With PBEsol, we obtain for Zr_{Ta} in TiTaC2 [No. 166] (1 of 8 replaced) a substitutional energy of -0.4 eV.
Calculations on Ni substituting for Co (site 2 of 2) in TaWCo6 [P-6m2] (under +0.75% of biaxial strain in the (0001) plane, 16.7% Ni) with LDA yield an a of 5.070 angstrom, a lattice constant c of 4.027 angstrom, an average of the 12 shortest interatomic distances from the doping site of 2.507 angstrom and a relative variation of the volume per atom of 0.279 %.
Calculations on the Cu2Sb-type Fe2As (100) surface (5.5 Å thick film) with LDA yield a vacuum work function of 4.6 eV.
With r2SCAN, we obtain for V_{N}^{0} (next to 3 Al and 1 Sc) in ScInAl2N4 [No. 156] (calculated in a cell of 32 atoms) (remark: doubtful) a total spin moment ms of the cell of 0.123 Bohr magnetons and a largest on-site spin moment of 0.024 Bohr magnetons.
With SCAN, we obtain for Ir_{Li}^{0} in LiIrGa2 [No. 139] (32-atom supercell at +1.5% (001) epitaxial strain) an average DOS within approximately ±0.4 eV of the Fermi level of 0.300 states/eV per atom.
With LDA, we obtain for GaAl3O6 [No. 146] an atomic volume of 9 Å^3/atom.
With WC, we obtain for the Mn3Ir (0001) surface [No. 194] (4.0 Å thick film) (remark: doubtful: it includes the strain energy of another functional's geometry) a surface energy per unit area of 2.9 J m-2.
Calculations on NiB [No. 63] with revPBE yield a calculated energy band gap of 0.0 eV. Experiment gives it a band gap of 0 eV (metallic, no gap).
With rev-vdW-DF2, we obtain for As substituting for Te in 2H-MoTe2 [P63/mmc] (1 in 16) a calculated largest eigenvalue gap in the neighborhood of the Fermi level of 0.244 eV and a calculated HOMO-LUMO gap of 0.000 eV. As measured, undoped MoTe2 (2H, P63/mmc) has a band gap of 0.88 eV (300 K, infrared measurement at ambient conditions).
With PBE, we obtain for Ni2GeSi [No. 25] an atomic volume of 13 Å^3/atom.
Calculations on RhCo [No. 12] with SevenNet-0 (machine-learned potential) (remark: without LO-TO splitting) yield a maximum zone-center phonon frequency (no LO-TO splitting) of 265 cm⁻¹.
With PBE, we obtain for a (101) surface slab of BaZn2As2 (~12 Å thick, indexed on the ordered crystal's axes, outermost As replaced by P) a VBM depth below vacuum of 4.3 eV.
With HSE06, we obtain for PdSeS [No. 29] (remark: doubtful: the result may owe much to the strain of another method's geometry) a calculated smallest direct gap of 1.087 eV. Experimentally, PdSeS (alloy, Pbca) has a band gap of 0.65 eV.
With vdW-DF-cx, we obtain for the SrSi2 (110) surface [No. 141] (7.7 Å thick film) a vacuum work function of 3.1 eV.
Calculations on the A-type Lu2O3 (0001) surface [No. 164] (17.2 Å thick film) with PBE yield an electron affinity χ of 2.7 eV. When Lu2O3 (Ia-3) is measured, the electron affinity is 2 eV.
Calculations on Si substituting for Al in Mo2CuNiAl8 [P4/mmm] (1 in 16) with PBEsol yield an a of 6.088 angstrom, a lattice constant c of 5.502 angstrom, an average of the 10 shortest interatomic distances from the doping site of 2.769 angstrom and a relative variation of the volume per atom of -0.863 %.
Calculations on the InAl3N4 (11-20) surface [No. 156] (4.8 Å thick film) with LDA yield a calculated energy band gap of 1.1 eV.
Calculations on the orthorhombic PtSi (010) surface [No. 62] (3.6 Å thick film) with PBEsol yield a vacuum work function of 5.1 eV. Experiment gives PtSi (Pnma) a work function of 4.97 eV.
Calculations on the CsCaBr3 (10-10) surface [No. 194] (13.4 Å thick film) with PBEsol yield a surface energy per unit area of 0.1 J m-2.
Calculations on NiAl [No. 166] with PBEsol yield an a of 2.702 angstrom, a lattice constant c of 11.61 angstrom, a density of 5.815 g cm⁻³, an avg. NN distance rNN of 2.485 angstrom and a min. internuclear distance of 2.485 angstrom. As measured, NiAl (Pm-3m) has a density of 5.86 g/cm³.
With PBE, we obtain for the CdZnO2 (11-20) surface [No. 160] (3.4 Å thick film) an avg. NN distance rNN of 1.919 angstrom, a separation of the film's two opposite outermost atomic planes of 1.936 angstrom and a min. internuclear distance of 1.843 angstrom.
Calculations on the hcp Co (0001) surface [No. 194] (8.0 Å thick film) with PBE yield a calculated energy band gap of 0.0 eV. Measurements on bulk Co (P63/mmc) find a band gap of 0 eV (a metal, no gap).
Calculations on the antifluorite Li2Se (111) surface (3.4 Å thick film) with PBE+D3 yield a VBM depth below vacuum of 4.6 eV.
With optB88-vdW, we obtain for WMoN2 [No. 194] ((0001) biaxial strain ε∥ = +0.75%, ordered-cell indexing) an average DOS within approximately ±0.4 eV of the Fermi level of 0.433 states/eV per atom.
With PBEsol, we obtain for V_{C}^{0} (site 1 of 5) in HfTa2Nb2C5 [No. 8] (calculated in a cell of 30 atoms) an average DOS within approximately ±0.4 eV of the Fermi level of 0.328 states/eV per atom.
Calculations on AgAu [No. 194] with PBEsol yield an average DOS within approximately ±0.4 eV of the Fermi level of 0.272 states/eV per atom, a maximum zone-centre phonon frequency ω_max of the modelled cell of 184.3 cm⁻¹ and a mixing energy relative to Au and Ag in the P63/mmc structure of -38.97 meV atom⁻¹.
Calculations on 1T-Sc2CCl2 [P-3m1] with r2SCAN yield a calculated smallest direct gap of 1.438 eV.
Calculations on Hf2ZrW3N6 [No. 143] with r2SCAN yield an atomic volume of 12 Å^3/atom.
Calculations on Si7C [No. 215] with PBEsol yield a bulk modulus K of 110 GPa.
Calculations on HfThSi2O8 [No. 119] with r2SCAN yield an a of 6.889 angstrom and a lattice constant c of 6.127 angstrom.
Calculations on Sb_{Sn} (site 1 of 2) in NaLiSn4As4 [No. 2] (1 of 12 replaced) with r2SCAN yield an a of 4.006 angstrom, a unit-cell edge length b of 6.958 angstrom, a lattice constant c of 9.275 angstrom, an average of the 3 shortest interatomic distances from the doping site of 2.671 angstrom and a relative variation of the volume per atom of 0.083 %.
With PBE, we obtain for Ni_{Pd} in Pt3Pd2 [No. 12] (1 of 12 replaced) (remark: doubtful: it includes the strain energy of another functional's geometry) a substitutional energy of 0.0 eV.